Calculated properties

* cubic cesium potassium antimonide, -1% biaxial strain in the (001) plane: AM05 theoretical minimum vertical band gap 0.971 eV; vs experimental value: CsK2Sb (cubic, AlCu2Mn type, Fm-3m): band gap = 1.0 eV (p-type)
* monoclinic GeTiO4 (#9), -1% biaxial strain in the (100) plane: DFT-HSE06 theoretical minimum vertical band gap 6.292 eV, strain energy 0.274 meV/atom, ⟨σ∥⟩ (tension positive) -0.145 GPa
* Fe2Ni2Al (R-3m): HSE12s (remark: doubtful) mean atomic volume 12.4 Å^3/atom
* Y2TiMoO8 (I-4): DFT-PBEsol ΔHf -3.07 eV atom⁻¹
* AuSb2 (Pnnm): DFT-PBEsol mean atomic volume 25.9 Å^3/atom; vs experimental value: AuSb2 (Fm-3m): volume = 24.57 Å³/atom (diffraction)
* tetragonal MoHf2 (#139): DFT-r2SCAN mean atomic volume 19.8 Å^3/atom
* anti-ThCr2Si2-type BiGd2O2, +0.5% uniaxial strain along [001]: DFT-PBEsol ⟨ε⊥⟩ -0.097 %
* hexagonal molybdenum diselenide (#186): PBEsol+DMFT highest long-lived on-site d-electron moment in the paramagnetic (PM) phase 0.059 μB, maximum instantaneous local moment of a d shell 1.796 μB, mass enhancement m*/m 1.121
* t-hafnium oxide, -1.2% biaxial strain in the (001) plane: DFT-r2SCAN (remark: without LO-TO splitting) highest-frequency Γ mode without LO–TO splitting 714 cm⁻¹; vs experimental value: unstrained HfO2 (P21/c): highest zone-centre phonon = 773 cm⁻¹ (Raman scattering)
* rhombohedral ordered Hg0.2Mg0.8Se0.4Te0.6 (#160): DFT-HSE06 theoretical minimum vertical band gap 1.564 eV, directional harmonic mean hole mass ⟨1/mh*⟩⁻¹ 0.299 m₀
* rhombohedral Ca3Sr2BaAs6 (#155): BEEF-vdW transverse elastic wave velocity in the polycrystal 2.462 km s⁻¹, Debye characteristic temperature from elastic data 259.9 K
* hexagonal RhTiGe (#194): PET-OMAD-S (machine-learned potential) B0 177 GPa